Calculated properties

When tetragonal Zr2AuGa in P4/mmm is calculated with LDA, the calculated band gap is 0.00 eV.

When wolframite-type NiMoO4 in P2/c (uniaxial strain ∥ [100]: -1.2%) is calculated with PBEsol (remark: not the ground state; doubtful: the gap is so narrow that the bands may be crossed or inverted), the calculated band gap is 0.07 eV. Measurements on unstrained NiMoO4 (P2/c) find a band gap of 1.7 eV (polycrystal, 295 K, optical reflectance edge).

We ran HSE06 on rhombohedral InAl3BSb5 in R3m and found that its calculated band gap is 0.00 eV.

We ran r2SCAN on Mo2GeSi3 in Cm and found that its calculated band gap is 0.00 eV.

We ran r2SCAN on Nb4CN3 in Fmm2 and found that its calculated band gap is 0.00 eV.

When tetragonal HfNbO4 in I-4m2 (under an applied pressure of 16 GPa) is calculated with r2SCAN, the calculated band gap is 0.00 eV.

When trigonal Hf3S5Te in P31m is calculated with LDA, the calculated band gap is 0.40 eV.

When orthorhombic Si2CN4 in Aea2 (+1% equibiaxial strain in (001), other strain components zero) is calculated with HSE06, the calculated band gap is 5.77 eV.

When Al3P2As in C222 (at 3 GPa) is calculated with LDA+SOC, the calculated band gap is 1.12 eV.

We ran HSE12 on tetragonal Zn2YSi2 in P4/mmm and found that its calculated band gap is 0.00 eV.

When cubic Ru2AlSi in Fm-3m (uniaxial strain ∥ [110]: +1%) is calculated with N12-SX, the calculated band gap is 0.00 eV.

When monoclinic C2SbO3 in C2/m is calculated with LDA, the calculated band gap is 2.17 eV.